According to rVV10, the Mg_{Bi} defect in BiHO6Se2 (space group Cmc2_1, no. 36) (1-in-4 replacement) has a lattice constant a of 5.666 Å, a cell length b of 6.970 Å, a lattice parameter c of 17.03 Å, a mean distance between the dopant and its 5 nearest neighbours of 2.067 Å and a relative change in mean atomic volume of -2.410 %.
At the r2SCAN level, the Zn_{Cu} defect in CuLa2Pd2 (space group C2/m, no. 12) (1-in-6 replacement) shows a lattice constant a of 9.729 Å, a cell length b of 5.691 Å, a lattice parameter c of 4.582 Å, a mean distance between the dopant and its 4 nearest neighbours of 2.710 Å and a relative change in mean atomic volume of 0.484 %.
According to r2SCAN, the Cl_{S} defect (4-fold site) in Ba2Cu3S6V (space group C2/c, no. 15) (1-in-12 replacement) has a lattice constant a of 15.39 Å, a cell length b of 8.970 Å, a lattice parameter c of 10.57 Å, a mean distance between the dopant and its 4 nearest neighbours of 2.691 Å and a relative change in mean atomic volume of 3.006 %.
According to PBEsol, Bi substituting for As (9-fold site) in HfCo6As4 (space group P-6m2) (1 in 12) has a lattice constant a of 6.787 Å, a lattice parameter c of 3.543 Å, a mean distance between the dopant and its 9 nearest neighbours of 2.534 Å and a relative change in mean atomic volume of 2.979 %.
According to r2SCAN, ordered Mg0.25Hg0.75Te (space group P-43m, no. 215) has a lattice constant a of 6.544 Å.
At the r2SCAN level, the Pb_{Cu} defect in CdCu2GeS2Se2 (space group C2, no. 5) (1-in-8 replacement) shows a lattice constant a of 12.41 Å, a cell length b of 5.710 Å, a lattice parameter c of 5.645 Å, a mean distance between the dopant and its 4 nearest neighbours of 2.836 Å and a relative change in mean atomic volume of 4.635 %.
According to r2SCAN, Sn substituting for In in PdAu5In2 (space group Pbam) (1 in 8) has a lattice constant a of 5.850 Å, a cell length b of 11.96 Å, a lattice parameter c of 4.118 Å, a mean distance between the dopant and its 12 nearest neighbours of 2.957 Å and a relative change in mean atomic volume of 0.363 %.
According to r2SCAN+D3(BJ), the Nb_{Ga} defect in hexagonal GaTe (space group P6_3/mmc, no. 194) (1-in-16 replacement) has a lattice constant a of 4.079 Å, a lattice parameter c of 17.00 Å and a relative change in mean atomic volume of 0.409 %.
According to r2SCAN, wurtzite BP (space group P6_3mc, no. 186) has a lattice constant a of 3.188 Å and a lattice parameter c of 5.290 Å.
According to r2SCAN, the In_{Sn} defect in cubic antiperovskite Ba3NSn (1-in-8 replacement) has a lattice constant a of 5.541 Å, a mean distance between the dopant and its 12 nearest neighbours of 3.999 Å and a relative change in mean atomic volume of 0.387 %.
In experiments on Co (P63/mmc), a = 2.51 Å (hexagonal). According to PBEsol, alpha-Co (space group P6_3/mmc, no. 194) has a lattice constant a of 2.456 Å and a lattice parameter c of 3.968 Å.
According to r2SCAN, ZrTiGe (space group I4/mmm) has a lattice constant a of 3.812 Å, a lattice parameter c of 14.94 Å, a mass density of 6.477 g/cm³, a mean nearest-neighbor separation of 2.737 Å and a shortest nearest-neighbor distance of 2.696 Å.
At the r2SCAN level, the Pt_{In} defect in monoclinic Ge2In2O7 (1-in-6 replacement) shows a lattice constant a of 6.567 Å, a cell length b of 8.875 Å, a lattice parameter c of 4.932 Å, a mean distance between the dopant and its 6 nearest neighbours of 2.140 Å and a relative change in mean atomic volume of -1.249 %.
At the r2SCAN+D3(BJ) level, Hg substituting for Zn in ZnC2O4 (space group P21/c) (1 in 6) shows a lattice constant a of 5.444 Å, a cell length b of 5.083 Å, a lattice parameter c of 6.213 Å, a mean distance between the dopant and its 6 nearest neighbours of 2.346 Å and a relative change in mean atomic volume of 3.966 %.
According to PBEsol, the Zr_{Y} defect (site 2 of 2) in La3O9ScY2 (space group Cm, no. 8) (1-in-4 replacement) has a lattice constant a of 19.46 Å, a cell length b of 3.762 Å, a lattice parameter c of 5.906 Å, a mean distance between the dopant and its 7 nearest neighbours of 2.201 Å and a relative change in mean atomic volume of -0.454 %.
According to r2SCAN, Mo substituting for Ga in chalcopyrite CuGaTe2 (space group I-42d) (1 in 10) has a lattice constant a of 6.025 Å, a lattice parameter c of 12.05 Å, a mean distance between the dopant and its 4 nearest neighbours of 2.629 Å and a relative change in mean atomic volume of 0.079 %.
According to r2SCAN, Co4Sb12Sn (space group Im-3, no. 204) has a lattice constant a of 9.138 Å.
According to HSE06+D3, BrIS2Sc2 (space group Pmm2, no. 25) has a lattice constant a of 3.830 Å, a cell length b of 5.074 Å, a lattice parameter c of 8.744 Å, a mass density of 3.526 g/cm³, a mean nearest-neighbor separation of 2.627 Å and an average interlayer spacing of 8.744 Å.
At the r2SCAN level, the Ta_{Mg} defect in CMgN2 (space group R-3m, no. 166) (1-in-16 replacement) shows a lattice constant a of 3.260 Å, a lattice parameter c of 14.17 Å, a mean distance between the dopant and its 6 nearest neighbours of 2.256 Å and a relative change in mean atomic volume of 0.651 %.
At the r2SCAN level, the Ti_{Sn} defect in delta-AuSn (Ti doping level: 25%) shows a lattice constant a of 4.286 Å, a lattice parameter c of 5.503 Å, a mean distance between the dopant and its 6 nearest neighbours of 2.805 Å and a relative change in mean atomic volume of -5.012 %.
According to r2SCAN, Al substituting for B in Ga3BP4 (space group Amm2) (1 in 4) has a lattice constant a of 3.733 Å, a cell length b of 7.480 Å, a lattice parameter c of 10.61 Å, a mean distance between the dopant and its 4 nearest neighbours of 2.397 Å and a relative change in mean atomic volume of 2.937 %.
According to r2SCAN, HfPt6Sc (space group P4/mmm, no. 123) has a lattice constant a of 3.994 Å and a lattice parameter c of 7.977 Å.
According to r2SCAN, the N_{C} defect (next to 4 Si) in C4HfSi2W (space group P3m1, no. 156) (1-in-16 replacement) has a lattice constant a of 3.185 Å, a lattice parameter c of 11.08 Å, a mean distance between the dopant and its 4 nearest neighbours of 1.958 Å and a relative change in mean atomic volume of -0.864 %.
In experiments on OSnSr3 (Pm-3m), a = 5.138 Å (cubic antiperovskite, X-ray diffraction). According to r2SCAN, antiperovskite OSnSr3 has a lattice constant a of 5.148 Å.
According to r2SCAN, the F_{O} defect in LaMoO6Ra2 (space group I4/mmm, no. 139) (1-in-18 replacement) has a lattice constant a of 6.170 Å, a lattice parameter c of 8.695 Å, an avg. dopant–NN distance of 2.162 Å and a relative change in mean atomic volume of 0.771 %.
According to r2SCAN, N5Zr4 (space group I4/m, no. 87) has a lattice constant a of 7.261 Å, a lattice parameter c of 4.458 Å, a mass density of 6.145 g/cm³, a mean nearest-neighbor separation of 2.188 Å and a shortest nearest-neighbor distance of 2.183 Å.
According to r2SCAN+D3(BJ), HfTaSe2Te2 (space group Cm) has a lattice constant a of 14.56 Å, a cell length b of 3.704 Å, a lattice parameter c of 6.437 Å, a mass density of 8.230 g/cm³, a mean nearest-neighbor separation of 2.681 Å and a conventional-cell β of 116.1 degrees.
According to r2SCAN, the Ni_{Ag} defect in AgCu4Ti3 (space group Pmm2, no. 25) (1-in-4 replacement) has a lattice constant a of 2.636 Å, a cell length b of 8.897 Å, a lattice parameter c of 4.723 Å, a mean distance between the dopant and its 12 nearest neighbours of 2.642 Å and a relative change in mean atomic volume of -1.771 %.
According to r2SCAN, AlRu4Ta3 (space group R-3m, no. 166) has a lattice constant a of 4.383 Å and a lattice parameter c of 21.76 Å.
According to r2SCAN, CuNb4Si (space group P4/mcc, no. 124) has a lattice constant a of 6.216 Å and a lattice parameter c of 5.019 Å.
As measured, MgWO4 (P2/c) has a = 4.688 Å (single crystal, 293 K, single-crystal X-ray diffraction, on the paper's own axes) and a density of 6.89 g/cm³. According to HSE06, wolframite-type MgWO4 (space group P2/c) has a lattice constant a of 4.689 Å, a cell length b of 5.683 Å, a lattice parameter c of 4.928 Å, a mass density of 6.883 g/cm³, a mean nearest-neighbor separation of 1.872 Å and a mean interatomic distance between tungsten and its 6 nearest neighbouring atoms of 1.939 Å.
At the PBEsol level, FeMn4Pt3 (space group Pmmm, no. 47) shows a lattice constant a of 3.223 Å, a cell length b of 4.115 Å, a lattice parameter c of 8.179 Å, a mass density of 13.18 g/cm³, a mean nearest-neighbor separation of 2.561 Å and a mean interatomic distance between iron and its 14 nearest neighbouring atoms of 2.747 Å.